Simulation summary

compound, space group, experiment, functional, remark, result
(011) W2FeB2 surface, Immm, -, r2SCAN, -, surface formation energy 3.76 J m-2
pyrochlore lanthanum stannate, -, -, HSE06, -, volume 13.9 A^3/atom
LuZr5Ge4, Amm2, -, r2SCAN, -, mass per unit volume 7.68 g/cc; formation energy ΔEcp relative to the most competing phases 36 meV/atom; cohesive energy of the solid 5.69 eV per atom; density of states at the Fermi energy 0.73 per eV per atom
perovskite potassium nickel trifluoride, -, "ordered moment = 2.2 μB (cubic, for Ni, 4.2 K)", r2SCAN, -, maximum on-site magnetic moment 1.68 μ_B; μ0M 0.00 T; magnetic energy difference ΔE = E_other − EFM (lowest-energy other order) -113 meV per magnetic atom
(312) CrCo4 surface, I4/m, -, r2SCAN, -, electron work function 4.24 eV
Zn15TcO16, Cm, -, r2SCAN, the magnetic order is undecided, magnetic moment 0.00 μB per atom
Sr16Ni15RuO48, P1, -, r²SCAN+U, the magnetic order is undecided, magnetic moment 0.03 μB per atom
Ag2CdSnSe3S, P1, -, "the study of doping limits (r²SCAN+rVV10, against HSE06's band edges)", -, EF − EV at the p-type doping limit 0.41 eV; E_CBM − E_pin for n-type doping 0.09 eV
Sr8Mn15CdSb16, Cm, -, r²SCAN+rVV10, -, shear modulus G 27 GPa; elastic modulus (E) 68 GPa
(111) Sr19In8N7 surface, Fm-3m, -, RPBE, -, "RPBE E_ads(N2, molecular) -0.40 eV"
distrontium cerate (Sr2CeO4), Pbam, -, HSE06, -, calculated Eg^dir 4.28 eV
γ-indium sulfide, P-3m1, "In2S3 (I41/amd): bulk modulus = 57 GPa (powder, 300 K, synchrotron X-ray diffraction in a diamond anvil cell)", r²SCAN+rVV10, -, bulk modulus B 41 GPa